γ-tellurium dioxide
functional: DFT-PBE
lattice parameter along the a axis: 4.476 Å
unit-cell parameter b: 5.111 Å
c-axis lattice parameter: 8.820 Å
mass per unit volume: 5.253 g/cm3
⟨dNN⟩: 1.899 Å
distance from tellurium to the closest atom in its first coordination shell: 1.881 Å
lab value: a = 4.343 Å (single crystal, 296 K, single-crystal X-ray diffraction, on the paper's own axes); TeO2 (paratellurite, P41212): density 6 g/cm³ (293 K)

cubic Li₂PtGa (space group F4̄3m, cubic)
functional: DFT-PBE
lattice parameter along the a axis: 6.089 Å
mass per unit volume: 8.198 g/cm3
⟨dNN⟩: 2.637 Å
lab value: a = 6.069 Å (diffraction)

GaAlO3 (space group Pmn21)
functional: DFT-PBEsol
lattice parameter along the a axis: 3.060 Å
unit-cell parameter b: 4.690 Å
c-axis lattice parameter: 9.870 Å
mass per unit volume: 3.393 g/cm3
⟨dNN⟩: 1.743 Å
distance from aluminum to the closest atom in its first coordination shell: 1.682 Å

LiAg3 (space group I4/mmm), +1% biaxial strain in the (001) plane
functional: DFT-PBEsol
lattice parameter along the a axis: 4.033 Å
c-axis lattice parameter: 7.942 Å
mass per unit volume: 8.500 g/cm3
⟨dNN⟩: 2.830 Å
distance from silver to the closest atom in its first coordination shell: 2.830 Å
longest Ag–neighbour distance in the first coordination sphere: 2.851 Å

cubic nickel (space group Im3̄m, cubic)
functional: DFT-PBEsol
lattice parameter along the a axis: 2.754 Å
mass per unit volume: 9.329 g/cm3
⟨dNN⟩: 2.385 Å
closest interatomic contact involving nickel: 2.385 Å
lab value: Ni (Im-3m): a = 2.82 Å (film, 3.5 nm, grazing-angle XRD); Ni (fcc, Fm-3m): density 8880 kg/m³

tetragonal HfW₂CrN₂ (space group P4mm, tetragonal)
functional: DFT (LDA)
lattice parameter along the a axis: 3.026 Å
c-axis lattice parameter: 7.505 Å
mass per unit volume: 15.13 g/cm3
⟨dNN⟩: 2.094 Å

Ca3WO6 (space group P21/c), -0.8% biaxial strain in the (001) plane
functional: DFT-PBE
lattice parameter along the a axis: 5.537 Å
unit-cell parameter b: 5.818 Å
c-axis lattice parameter: 9.845 Å
mass per unit volume: 5.069 g/cm3
⟨dNN⟩: 2.051 Å
distance from oxygen to the closest atom in its first coordination shell: 1.930 Å
lab value: Ca3WO6 (P21/c): a = 5.54, b = 5.79 Å (powder XRD, on the paper's own axes)

monoclinic Ge₈Se₃Te₅ (space group Cm, monoclinic), under biaxial strain of -1.5% in the (001) plane
functional: DFT-r2SCAN
lattice parameter along the a axis: 7.571 Å
unit-cell parameter b: 4.038 Å
c-axis lattice parameter: 27.14 Å
mass per unit volume: 5.830 g/cm3
⟨dNN⟩: 2.719 Å
distance from selenium to the closest atom in its first coordination shell: 2.626 Å

trigonal Te (space group P3121), +2.4% uniaxial strain along [1-100]
functional: DFT-PBEsol
lattice parameter along the a axis: 4.369 Å
c-axis lattice parameter: 5.907 Å
mass per unit volume: 6.604 g/cm3
⟨dNN⟩: 2.896 Å
distance from tellurium to the closest atom in its first coordination shell: 2.893 Å
longest Te–neighbour distance in the first coordination sphere: 2.901 Å
lab value: unstrained Te (hexagonal-rhombohedral, P3121): density 6.24 g/cm³ (293 K); unstrained Te (α, P3121): a = 4.45, c = 5.93 Å

tetragonal La₂FeAlO₆ (space group P4/mmm, tetragonal)
functional: DFT-PBE
lattice parameter along the a axis: 3.828 Å
c-axis lattice parameter: 7.727 Å
mass per unit volume: 6.697 g/cm3
⟨dNN⟩: 2.068 Å

orthorhombic V₂Ni₂Pb (space group Pmc2₁, orthorhombic)
functional: DFT-PBE
lattice parameter along the a axis: 3.143 Å
unit-cell parameter b: 6.862 Å
c-axis lattice parameter: 6.860 Å

Co3NiSi8 (space group Pm-3m)
functional: DFT-PBE
lattice parameter along the a axis: 5.382 Å
mass per unit volume: 4.901 g/cm3
⟨dNN⟩: 2.326 Å

orthorhombic Ni₂GeSi (space group Pmm2, orthorhombic), +3% [100] uniaxial strain
functional: DFT-PBEsol
lattice parameter along the a axis: 3.164 Å
unit-cell parameter b: 3.229 Å
c-axis lattice parameter: 14.21 Å
mass per unit volume: 7.485 g/cm3
⟨dNN⟩: 2.320 Å
distance from germanium to the closest atom in its first coordination shell: 2.366 Å

BaSrHfTiO6 (space group Pmmm), -0.5% biaxial strain in the (001) plane
functional: DFT-PBE
lattice parameter along the a axis: 4.089 Å
unit-cell parameter b: 5.735 Å
c-axis lattice parameter: 5.785 Å
mass per unit volume: 6.699 g/cm3
⟨dNN⟩: 2.176 Å
distance from hafnium to the closest atom in its first coordination shell: 2.044 Å

tetragonal TiNbCuAl₅ (space group P4/mmm, tetragonal), under biaxial strain of -2% in the (001) plane
functional: DFT-r2SCAN
lattice parameter along the a axis: 3.722 Å
c-axis lattice parameter: 8.657 Å
mass per unit volume: 4.698 g/cm3
⟨dNN⟩: 2.632 Å
distance from niobium to the closest atom in its first coordination shell: 2.632 Å
longest Nb–neighbour distance in the first coordination sphere: 2.894 Å

tetragonal Pb₂SnNbO₆ (space group P4/mmm, tetragonal)
functional: DFT (LDA)
lattice parameter along the a axis: 4.043 Å
c-axis lattice parameter: 8.071 Å
mass per unit volume: 9.088 g/cm3
⟨dNN⟩: 2.167 Å
distance from oxygen to the closest atom in its first coordination shell: 1.966 Å
longest O–neighbour distance in the first coordination sphere: 2.069 Å